Computed values

| formula | symmetry | system | lab value | theory | result |
|---|---|---|---|---|---|
| NbNiSi | I4/mmm | - | - | DFT (PBEsol) | lowest q = 0 optical phonon frequency ν<sub>opt</sub> (minus sign if imaginary) 158.1 cm⁻¹; phonon contribution to the basal-plane electrical resistivity at 300 K 33.73 uOhm cm; ρ<sub>ph</sub>(300 K) along c 19.70 uOhm cm; e-ph coupling constant 0.229; electronic mean free path at T = 300 K 5.990 nm |
| Ga<sub>2</sub>InN<sub>4</sub>Sc | I-4 | keeping the YInGa<sub>2</sub>N<sub>4</sub> lattice | - | GW (G0W0@HSE06) | computed smallest direct gap 2.962 eV |
| Rb$_{2}$LiScF$_{6}$ | No. 225 | - | - | DFT-LDA | volume 13.3 Å^3/atom |
| BrCdLiS | P3m1 | - | - | DFT (PBEsol) | direction-averaged n(0) 2.095 |
| AlTi<sub>2</sub>Zn | I4/mmm | - | - | r2SCAN meta-GGA | basal-plane ρλ 8.227 10⁻¹⁶ Ω m²; c-axis resistivity–mean free path product 15.94 10⁻¹⁶ Ω m² |
| Al<sub>3</sub>Pt<sub>2</sub>Rh | P4/mmm | - | - | DFT (PBEsol) | volume 13.9 Å^3/atom |
| Li2O | P42/mnm | +0.75% uniaxial strain along [100] | unstrained Li2O (Fm-3m): volume 8.19 Å³/atom (diffraction) | vdW-DF-C09 | volume 9.8 Å^3/atom |
| AsBGaSb | I2<sub>1</sub>2<sub>1</sub>2<sub>1</sub> | - | - | HSE06 hybrid DFT | volume 20.2 Å^3/atom |
| NiPt<sub>3</sub>Ta<sub>6</sub> | Amm2 | - | - | PET-OMat-S (machine-learned potential) | K<sub>0</sub> 212 GPa |
| Mg3CdTe4 | P-43m | - | Mg3CdTe4 (alloy, F-43m): band gap 2.8 eV (film) | HSE06 hybrid DFT | computed smallest direct gap 2.694 eV |
| BaS<sub>3</sub>Sr<sub>2</sub> | P-3m1 | - | - | HSE06+BSE | index of refraction n at a wavelength of 589 nm accounting for electron-hole attraction 2.387 |
| Ti4AlN2S | P-6m2 | - | - | r2SCAN-L | volume 12.7 Å^3/atom |
| Co<sub>3</sub>GeNiSi<sub>3</sub> | R3 | - | - | r2SCAN meta-GGA | volume 11.0 Å^3/atom |
| Ni<sub>2</sub>PtZn | I-4m2 | - | - | DFT (PBEsol) | C12 179.7 GPa; C13 186.8 GPa; C33 269.1 GPa; C44 102.1 GPa; maximum local spin moment 0.549 Bohr magnetons; Poisson's ratio (Voigt–Reuss–Hill average) 0.350 |
| wolframite-type NbO<sub>4</sub>Sc | P2/c | +1% [001] uniaxial strain | - | DFT (PBEsol) | volume 11.6 Å^3/atom |
| HgMgS<sub>4</sub>Zn<sub>2</sub> | R3m | - | - | PET-OMat-S (machine-learned potential) | Voigt–Reuss–Hill shear modulus 23.77 GPa; modulus of elasticity (Hill average) 62.84 GPa; C11 91.11 GPa; C12 44.11 GPa; C13 37.42 GPa; C33 110.4 GPa |
| CuW<sub>5</sub> | P4/mmm | - | - | DFT-LDA | volume 14.8 Å^3/atom |
| AgScSeTe | R-3m | at p = 1 GPa | - | r2SCAN meta-GGA | lowest q = 0 optical phonon frequency ν<sub>opt</sub> (minus sign if imaginary) 57.05 cm⁻¹; average high-frequency dielectric constant 11.32; direction-averaged n(0) 3.364 |
| O<sub>3</sub>S | P2<sub>1</sub>/c | biaxially strained by +2.25% in the (001) plane, cell otherwise fixed | - | rVV10 | lowest q = 0 optical phonon frequency ν<sub>opt</sub> (minus sign if imaginary) 41.69 cm⁻¹ |
| Se<sub>2</sub>SnSr | R-3m | - | - | PET-OMat-S (machine-learned potential) | C44 36.22 GPa; Poisson's ratio (Voigt–Reuss–Hill average) 0.256; aggregate compressional wave velocity V<sub>P</sub> 3.931 km s⁻¹; shear sound speed (polycrystalline) 2.250 km s⁻¹; Debye temperature from elastic constants 239.4 K |
| As<sub>2</sub>BaRu | R-3m | - | - | r2SCAN meta-GGA | c-axis resistivity–mean free path product 66.81 10⁻¹⁶ Ω m² |
| 1T-Te<sub>2</sub>V | - | under biaxial strain of -4.5% in the (0001) plane | - | DFT-LDA | net magnetization 0.09 Bohr magnetons per atom |
| Lu<sub>10</sub>NP | P2/m | - | - | DFT (PBEsol) | lowest q = 0 optical phonon frequency ν<sub>opt</sub> (minus sign if imaginary) 29.00 cm⁻¹ |
| IrTi | Cmcm | - | - | PET-OMat-S (machine-learned potential) | ΔE<sub>f</sub> -0.87 eV/atom |